DFT results

* PdPtIn2 (space group No. 225): LDA formation energy -0.49 eV per atom
* Pd5Sn (space group C2): mBEEF formation energy -0.38 eV per atom
* Ti3Zn2Al (space group No. 65): SOGGA formation energy -0.28 eV per atom
* ZrSi3CGe3 (space group No. 160): MACE-MPA-0 (machine-learned potential) formation energy 0.05 eV per atom
* CsRbTeSe (space group P3m1): HSE06 formation energy -1.02 eV per atom
* Mg3GeO (space group No. 221): r2SCAN formation energy -1.19 eV per atom
* AuCu (space group No. 221): LDA formation energy -0.05 eV per atom [experimental value: AuCu (P4/mmm): formation enthalpy -18 kJ/mol (at 320 K, by liquid tin solution calorimetry)]
* Sn6SiS4O4 (space group No. 216): rVV10 formation energy -1.07 eV per atom
* Cd5S3Se2 (space group R3m): r2SCAN formation energy -0.79 eV per atom
* Na2MgHgF6 (space group R3): LDA (remark: doubtful: it includes the strain energy of another functional's geometry) formation energy -2.77 eV per atom
* Sc4PS3 (space group No. 221): LDA formation energy -2.15 eV per atom
* YTiNi4Ga2 (space group No. 187): r2SCAN formation energy -0.52 eV per atom
* Mg2Al2S3Te2 (space group No. 164): rev-vdW-DF2 formation energy -1.08 eV per atom
* Ba2BO3Cl (space group No. 164): r2SCAN formation energy -3.05 eV per atom
* Mg6RuIn2 (space group No. 189): HSE06 (remark: doubtful: it includes the strain energy of another functional's geometry) formation energy -0.10 eV per atom
* Ti2CuAl3 (space group No. 6): PET-OMat-S (machine-learned potential) formation energy -0.24 eV per atom
* Ag2HgI4 (space group No. 121): r2SCAN formation energy -0.47 eV per atom
* TiRh4Al3 (space group No. 139): rVV10 formation energy -1.00 eV per atom
* ordered Ba0.5Ca0.5AuAg (space group No. 164): r2SCAN+D3(BJ) (remark: doubtful: it includes the strain energy of another functional's geometry) formation energy -0.55 eV per atom
* MgPb2SnTe4 (space group No. 10): HSE06 formation energy -0.53 eV per atom
* Ra4TeSeF4 (space group Cmmm): r2SCAN+rVV10 formation energy -3.32 eV per atom
* AgSbSe (space group No. 12): PBEsol formation energy -0.02 eV per atom
* Sn2Se3 (space group No. 166): HSE06 (remark: doubtful: it includes the strain energy of another functional's geometry) formation energy -0.35 eV per atom
* BaLiCu2 (space group R3m): PBEsol formation energy 0.05 eV per atom